Computed values

Task: estimate the r2SCAN result for Pd6AuTe in Fm-3m.
Answer: imaginary dielectric function ε2 (interband only) at 0.5 eV 65, imaginary dielectric function ε2 (interband only) at 0.75 eV 65, imaginary dielectric function ε2 (interband only) at 1 eV 56, imaginary dielectric function ε2 (interband only) at 1.25 eV 40, imaginary dielectric function ε2 (interband only) at 1.5 eV 36 and imaginary dielectric function ε2 (interband only) at 2 eV 22

Q: What does r2SCAN give for MgNi3Zn2 in P4/mmm?
A: The unscreened plasma frequency is 5.78 eV, the root-mean-square Fermi velocity is 7.52 ×10⁵ m/s, the λ × ρ0 is 11.6 ×10⁻¹⁶ Ω m², the ħω_p,min is 5.39 eV, the largest principal value of ωp is 6.48 eV and the ρ0λ along the best axis is 9.27 ×10⁻¹⁶ Ω m².

Task: estimate the r2SCAN result for MgAu5Ge in P4/mmm.
Answer: per-atom electron population of the occupied Au(5d) states 9.7, centre of gravity of the occupied Au 5d states with respect to the Fermi energy -4.84 eV, per-atom electron population of the occupied Ge(4s) states 1.7, centre of gravity of the occupied Ge 4s states with respect to the Fermi energy -8.97 eV, per-atom electron population of the occupied Ge(4p) states 3.1 and centre of gravity of the occupied Ge 4p states with respect to the Fermi energy -4.37 eV

Q: What does r2SCAN give for NiB4 in R-3m?
A: The modulus of rigidity (G) is 172 GPa, the elastic modulus is 422 GPa, the lateral contraction ratio ν is 0.23, the mass per unit volume is 4.65 g/cm^3, the bulk modulus under hydrostatic loading is 252 GPa and the universal anisotropy factor AU is 0.30.

Q: What does r2SCAN give for SrScS2F in P4/mmm?
A: The average net Bader charge per Sr atom is 1.60 e, the average net Bader charge per Sc atom is 2.00 e, the average net Bader charge per S atom is -1.39 e and the average net Bader charge per F atom is -0.82 e.

Task: estimate the r2SCAN result for Rh6ZnGa5 in Cmmm.
Answer: principal EFG component Vzz at the Zn site 0.09 ×10²¹ V/m², η of the EFG at Zn 0.54, abs(CQ) for Zn 0.261 MHz and position of the highest-frequency peak in the zinc NQR spectrum 0.075 MHz

Q: What does r2SCAN+rVV10 give for C6H5AsN2S2 in P-1?
A: The principal EFG component Vzz at the As site is -30.7 ×10²¹ V/m², the η of the EFG at As is 0.71, the abs(CQ) for As is 231 MHz and the position of the highest-frequency peak in the arsenic NQR spectrum is 124 MHz.

Q: What does r2SCAN give for CuAsO4 in I41md?
A: The average volume per atom is 9.4 Å3/atom.

Q: What does r2SCAN give for TiPd8Ge2 in C2/m?
A: The per-atom electron population of the occupied Ge(4p) states is 2.7 and the centre of gravity of the occupied Ge 4p states with respect to the Fermi energy is -4.13 eV.

Q: What does r2SCAN give for ordered YIn0.5Ga4.5 in P4/mmm?
A: The worst-axis resistivity scaling figure of merit ρ0 × λ is 14.7 ×10⁻¹⁶ Ω m².

Q: What does r2SCAN+rVV10 give for SrInBi4 in Cmcm?
A: The lightness in the CIE L*a*b* color space is 87, the a* is 1, the colour coordinate b* is 1 and the colour coordinate C* (CIELAB) is 1.

Q: What does r2SCAN+rVV10 give for GeI2 in P63mc?
A: The heat of formation is -0.31 eV per atom.
As measured, GeI2 (P-3m1) has a formation enthalpy of -77.83 kJ/mol (powder, 298 K, solution calorimetry).